Computed values

Mg1 O3 Zn2 [I4/mmm] | r2SCAN | mass density 5.86 g/cc | cohesive energy 4.20 eV atom⁻¹
Ca2 Pb1 Te3 [P4/nmm] | HSE06 | computed smallest direct gap 1.67 eV
Si5 Sr3 Tm2 [P21/m] | r2SCAN | formation enthalpy -0.7 eV atom⁻¹
Y2Mg3P4 [P-6m2] | r2SCAN+rVV10 | formation enthalpy -1.1 eV atom⁻¹
Al1 Be1 Mg1 N4 Nb1 [Pc] | AFQMC on cohesion (with the RPA's size correction) | E_coh (AFQMC) 5.61 eV atom⁻¹ | fraction of the cohesive energy due to electron correlation 42 %
Ag3Sn5Bi2 [P-3m1] | r2SCAN+rVV10 | net spin moment 0.0 μB/atom
Cr3 Mn2 O10 [P42/mnm] | r2SCAN+U (remark: the magnetic order is undecided) | net spin moment 0.0 μB/atom
Ir3 Ni4 Se1 Ta2 [I4/mmm] | r2SCAN+rVV10 | net spin moment 0.0 μB/atom
Be2 Co3 V1 [Cmcm] | r2SCAN | bulk modulus B 194 GPa
Au1 Se1 Ta1 [P4/nmm] | r2SCAN+rVV10 | formation enthalpy -0.4 eV atom⁻¹
Mn4 Nb1 Sb2 Ti1 [P4/mmm] | r2SCAN | mass density 7.38 g/cc | energy relative to competing phases 115 meV per atom | cohesive energy 3.78 eV atom⁻¹ | density of states at the Fermi level 0.67 per eV per atom
Sr3AsN [Pnma] | HSE06 | computed band gap 1.6 eV
Bi1 Ir1 O5 Y1 [P-4m2] | r2SCAN+rVV10 | mass density 9.03 g/cc | energy relative to competing phases 69 meV per atom | cohesive energy 5.56 eV atom⁻¹ | density of states at the Fermi level 0.11 per eV per atom
V5Si3 [I4/mcm] | r2SCAN | V/N 13 Å³ per atom [measured: volume = 13.21 Å³/atom (diffraction)]
Hf3 N5 Ti1 [C2/m] | r2SCAN | mass density 10.63 g/cc | energy relative to competing phases 20 meV per atom | cohesive energy 7.17 eV atom⁻¹ | density of states at the Fermi level 0.13 per eV per atom
Ge1 Na1 S4 Sc1 [Pnma], gap: G0W0, wavelength: 589, thickness: 500 | r2SCAN with independent particles and G0W0's gap, at 589 nm | real part of the refractive index at 589 nm (provided the direct gap exceeds the photon energy) 2.37 | Δn at 589 nm (for hν < direct E_g) 0.095